- SnMnLa2 [R3m]: PET-OMat-S (machine-learned potential) (remark: not the ground state) E_form -0.20 eV atom⁻¹
- MoWSr2O8 [I-4]: PET-OMat-S (machine-learned potential) Voigt–Reuss–Hill shear modulus 28.94 GPa, Young's modulus (Voigt–Reuss–Hill average) 75.24 GPa, elastic tensor component C11 106.1 GPa, elastic tensor component C12 53.36 GPa, elastic tensor component C13 39.19 GPa, elastic tensor component C33 92.30 GPa
- AlSc2Cs3Sb3H3 [R3]: HSE06 hybrid DFT compression modulus 22 GPa
- WP2 [Cmc21], +6.75% shear strain between [010] and [100]: rVV10 computed electronic band gap 0.00 eV; vs experimental value: unstrained WP2 (Cmc21): band gap = 0 eV (a metal, no gap)
- MnCuGdGe2 [I-4m2]: PBEsol+U magnetic moment per atom 2.05 μ_B/atom
- NbTa4N5 [P-6m2]: HSE06 hybrid DFT computed electronic band gap 0.00 eV
- Ge5HfN8 [R-3m]: PET-MAD-S 1.6 (machine-learned potential) elastic tensor component C44 140.0 GPa, isotropic Poisson ratio (VRH) 0.227, longitudinal sound speed in the polycrystalline material 7.614 km/s, aggregate shear-wave velocity V_S 4.524 km/s, Debye temperature from elastic constants 681.4 K
- Zn7S6Te [Imm2]: DFT (PBEsol) average electron effective mass 0.15 m0
- Ga2Pb6Ca3Sr [R3m]: vdW-DF cell volume per atom 33.1 Å³/atom
- Al2Au2STeSe2 [C2]: r2SCAN meta-GGA average electronic part of the relative permittivity 7.823, long-wavelength refractive index n_∞ averaged over polarisation directions 2.797
- Cu2CdSiTe3S [Cm]: DFT (PBEsol) compression modulus 62 GPa
- InGa2P3 [Cc]: r2SCAN meta-GGA highest Gamma-point phonon wavenumber of the calculated cell 379.8 1/cm
- TaLi2NaSSe3 [Cm]: SCAN (remark: doubtful: it includes the strain energy of another functional's geometry) E_form -1.18 eV atom⁻¹
- Mo9WNb2 [Immm]: AM05 (remark: doubtful: it includes the strain energy of another functional's geometry) E_form -0.06 eV atom⁻¹
- Cs2Te [Fm-3m]: r2SCAN meta-GGA E_form -1.24 eV atom⁻¹; vs experimental value: Cs2Te (Pnma): formation enthalpy = -361.42 kJ/mol, or -1.2486 eV/atom (solution calorimetry)
- MgZnYSi2 [Pmmm]: r2SCAN meta-GGA crystallographic density D_x 4.191 g/cm^3, mean distance to the closest neighbouring atom 2.589 Å, mean bond length at the Mg site for 8-fold coordination 2.778 Å, mean bond length at the Zn site for 8-fold coordination 2.729 Å